Simulation summary

| compound | space group | case | functional | remark | result | measured |
|---|---|---|---|---|---|---|
| orthorhombic Zn10PdNi | #44 | uniaxial ε_[010] = +2.25%, ε⊥ = 0 | LDA | - | density of states within about 0.4 eV of the Fermi level 0.286 states/eV per atom | - |
| rhombohedral Bi2S2Se | #166 | - | rVV10 | doubtful: it includes the strain energy of another functional's geometry | formation energy -0.43 eV per atom | - |
| orthorhombic Ga3CuAgNi3 | #25 | - | HSE06 | - | calculated band gap 0.00 eV | - |
| Co2Au2GaSb | P-6m2 | - | r2SCAN | doubtful: it includes the strain energy of another functional's geometry | formation energy 0.25 eV per atom | - |
| hexagonal SnZnCa | #194 | - | r2SCAN | - | volume 25.1 Å³ per atom | SnZnCa (P63mc): volume = 23.86 Å³/atom (diffraction) |
| InB6As7 | R3 | - | SOGGA | - | hole mass (harmonic mean over directions) 0.248 m_e; shear modulus (Hill average) 95.69 GPa; Young's modulus (Hill average) 227.9 GPa; elastic constant C11 258.5 GPa; elastic constant C12 56.28 GPa | - |
| C26H10N4Se4 | P-1 | on the lattice of C26H10N4S4 | HSE06+D3(BJ) | - | calculated band gap 0.73 eV | - |
| tetragonal CuAl2 | #139 | - | PBEsol+D3(BJ) | doubtful: it includes the strain energy of another functional's geometry | energy relative to the I4/mcm structure 76.82 meV/atom | - |
| orthorhombic ZnSn2CdO4 | #44 | - | HSE06 | - | calculated smallest direct gap 1.561 eV | - |
| tetragonal CoNbZrSi2 | #119 | - | PBEsol | - | formation energy -0.52 eV per atom | - |
| monoclinic AlIn5NAs5 | #8 | - | TM | - | calculated band gap 0.00 eV | - |
| C12H10Br2CdN2O4 | P-1 | - | rVV10 | - | calculated smallest direct gap 1.901 eV | - |
| orthorhombic ZnSiSbP | #24 | in the unit cell of ZnSiSbAs | PBEsol | - | shear modulus (Hill average) 37.04 GPa; Young's modulus (Hill average) 89.51 GPa; Poisson's ratio (Hill average) 0.208; longitudinal speed of sound in a polycrystal 4.878 km/s; transverse speed of sound in a polycrystal 2.961 km/s | - |
| monoclinic VCaRbI2Cl4 | #5 | ferromagnetic configuration | r2SCAN | doubtful: it includes the strain energy of another functional's geometry | formation energy -1.91 eV per atom | - |
| Hf3Ni4Si4 | Immm | - | SevenNet-l3i5 (machine-learned potential) | - | volume 14.1 Å³ per atom | - |
| monoclinic Ga4InAs5 | #8 | - | MACE-MPA-0 (machine-learned potential) | - | lowest optical phonon at the zone centre (negative if imaginary) 54.20 cm⁻¹ | - |
| Mn3CoNi4 | P4/mmm | - | PBEsol | - | volume 10.5 Å³ per atom | - |
| hexagonal LaBr3 | #194 | - | PBEsol | - | calculated smallest direct gap 2.544 eV | LaBr3 (P63/m): optical gap = 5.4 eV (10 K, synchrotron luminescence excitation spectra) |
| monoclinic RbSbF4 | #5 | in the unit cell of CsSbF4 | DSH | - | calculated band gap 8.39 eV | - |
| FeC4O4 | Ibam | +1% uniaxial strain along [100] | optB88-vdW | - | calculated smallest direct gap 2.163 eV | - |
| Ca4SnGeSe6 | C2/m | - | SCAN+rVV10 | - | hole mass (harmonic mean over directions) 0.337 m_e | - |
| orthorhombic Al4NiPt4Ru | #38 | - | HSE12s | doubtful | volume 14.6 Å³ per atom | - |
| HfTiSe4 | C2 | - | r2SCAN | doubtful: it includes the strain energy of another functional's geometry | energy relative to the C2/m order -0.008 meV/atom | - |
| orthorhombic AgSbTe2 | #65 | - | sX-LDA | - | density of states within about 0.2 eV of the Fermi level 0.287 states/eV per atom; mean Fermi velocity 8.215 10⁵ m/s | - |